CsClO3 (R3m): calculated and measured properties

Density. Calculations give 3.66 g/cm³ with DFT-r2SCAN, 3.85 g/cm³ with r2SCAN+rVV10, 3.334 g/cm³ with DFT-PBE, 3.71 g/cm³ with r2SCAN0, 3.43 g/cm³ with DFT-HSE06 and 3.726 g/cm³ with DFT-PBEsol. In the lab it is 3.57 g/cm³ (hexagonal, 298 K), 3.568 g/cm³ and 3.626 g/cm³ (293 K).

Formation energy. Calculations give -0.894 eV/atom with AM05, -0.7 eV/atom with DFT-HSE06, -0.798 eV/atom with SevenNet-0 (machine-learned potential), -0.942 eV/atom with MACE-MPA-0 (machine-learned potential), -0.77 eV/atom with r2SCAN0, -0.75 eV/atom with the RPA on formation and cohesion (on PBEsol's orbitals), -0.828 eV/atom with PBE+D3(BJ), -0.903 eV/atom with r2SCAN+rVV10, -0.976 eV/atom with PBE+D3, -1.04 eV/atom with MACE-MPA-0+D3(BJ) (machine-learned potential), -0.684 eV/atom with MS2, -0.872 eV/atom with DFT-PBEsol, -0.826 eV/atom with DFT-r2SCAN and -0.904 eV/atom with SCAN. In the lab it is -411.7 kJ/mol, or -0.8534 eV/atom (formation enthalpy, 298.15 K, National Bureau of Standards evaluation of thermochemical measurements) and -395.8 kJ/mol, or -0.8204 eV/atom (formation enthalpy, single crystal, 298 K).

Volume. Calculations give 19.17 Å³/atom with PBE+D3, 19.04 Å³/atom with SCAN, 21.73 Å³/atom with MACE-MPA-0 (machine-learned potential), 21.45 Å³/atom with PET-OMat-S (machine-learned potential), 19.62 Å³/atom with DFT-r2SCAN, 21.55 Å³/atom with DFT-PBE, 18.66 Å³/atom with r2SCAN+rVV10, 19.38 Å³/atom with r2SCAN0, 18.75 Å³/atom with WC, 20.44 Å³/atom with MACE-MPA-0+D3(BJ) (machine-learned potential), 17.31 Å³/atom with DFT (LDA), 19.29 Å³/atom with DFT-PBEsol, 21.37 Å³/atom with SevenNet-0 (machine-learned potential) and 20.65 Å³/atom with DFT-HSE06. Measurements give 19.67 Å³/atom (298 K, diffraction).